First-principles data

| Crystal | Space group | System | Functional | Remark | Result | experimental value |
|---|---|---|---|---|---|---|
| trigonal BiGeTe3 | P-31m | - | r²SCAN+rVV10 | - | formation energy -0.19 eV/atom | - |
| tetragonal CuGa2AsSe2 | I-4m2 | temperature: 300, mass of: Se, mass: 127.6 | Boltzmann equation in r²SCAN, with Se's mass set to 127.6 | - | average lattice thermal conductivity at 300 K (BTE, r2SCAN) with the atomic mass of one element changed 9.67 W/m·K; phonon thermal conductivity κ_ph in the highest-κ direction at 300 K, from the Boltzmann equation with r2SCAN and a modified mass for one element 11.26 W/m·K; κ_lat along the lowest-conductivity axis (T = 300 K, BTE, r²SCAN, mass of one atomic species changed) 6.49 W/m·K; ratio of maximum to minimum directional lattice thermal conductivity at 300 K from the Boltzmann transport equation with r2SCAN and an altered atomic mass for one element 1.74; direction-averaged κ_L at 300 K without isotope scattering (r2SCAN phonon BTE, modified atomic mass for one element) 9.92 W/m·K; average frequency-normalised phonon broadening at 300 K from Boltzmann transport in r2SCAN with a modified mass for one element 1.09 % | - |
| orthorhombic LaPdCd2 (131) | Cmcm | - | r²SCAN+rVV10 | - | surface formation energy 1.22 J m-2 | - |
| CaMgSi | Pnma | - | r2SCAN meta-GGA | - | total magnetic moment per atom 0.00 μ_B/atom | - |
| Pr2(CN2)3 | C2/m | - | DD-r²SCANH | 4f levels left out | DD-r²SCANH E_g(min. direct) − E_g(fundamental) 0.12 eV | - |
| tetragonal ScAgAl2 (210) | P4/mmm | - | r2SCAN meta-GGA | - | work function Φ 3.85 eV | - |
| tetragonal Ca2NiO4 | I4/mmm | - | r2SCAN meta-GGA | - | V/N 11.3 Å3/atom | - |
| pyrochlore cadmium pyrotantalate | - | - | Meep, on r²SCAN with the gap of HSE06 | - | 365 nm extinction ratio as a wire-grid polarizer 0.1 dB; wire-grid transmission for the passed polarisation at 365 nm 96 % | - |
| rhombohedral As3Se2 | R-3m | - | optB86b-vdW | - | formation energy 0.05 eV/atom | - |
| trigonal Y3PtAg2 | P-3m1 | - | r2SCAN meta-GGA | - | formation energy -0.66 eV/atom | - |
| rocksaline MgMoN2 | - | - | r2SCAN meta-GGA | - | theoretical density 6.38 g/cm3; ΔE vs. competing phases -217 meV atom⁻¹; cohesive energy E_c 5.30 eV/atom | - |
| Er2Ni2Sn | P4/mbm | - | DFT (PBEsol) | 4f levels left out | calculated band gap 0.00 eV | - |
| A15 Nb3Si (310) | Pm-3n | - | r2SCAN meta-GGA | - | surface formation energy 2.28 J m-2 | - |
| triclinic NiV11O18 | P1 | - | r²SCAN+U | the magnetic order is undecided | largest site-resolved magnetic moment 1.63 Bohr magnetons; saturation magnetisation μ_0M_s 0.73 T; abs((N_↑ − N_↓)/(N_↑ + N_↓)) at E_F 100 %; energy advantage of parallel spin alignment over the best alternative arrangement -9 meV per magnetic atom | - |
| 2H-molybdenum(IV) selenide | - | - | Boltzmann equation in r²SCAN+rVV10 | - | off-diagonal fraction κ_OD/κ_L at 300 K (BTE, r2SCAN) 0.07 %; max-to-min anisotropy ratio of the phonon thermal conductivity at 300 K from r²SCAN BTE calculations 15.74; lowest directional κ_L at 300 K (r2SCAN, phonon BTE) 3.13 W/m·K; r2SCAN BTE mode-averaged phonon linewidth normalized by frequency at 300 K 0.30 %; direction-averaged lattice thermal conductivity κ_L at 300 K from dispersion-corrected r2SCAN 33.9 W/m·K | thermal conductivity = 35 W/(m K) (in the basal plane, 295 K, time-domain thermoreflectance) |
| monoclinic Sr3Zn2As4 (11-2) | C2/m | - | r2SCAN meta-GGA | - | work function Φ 3.86 eV | - |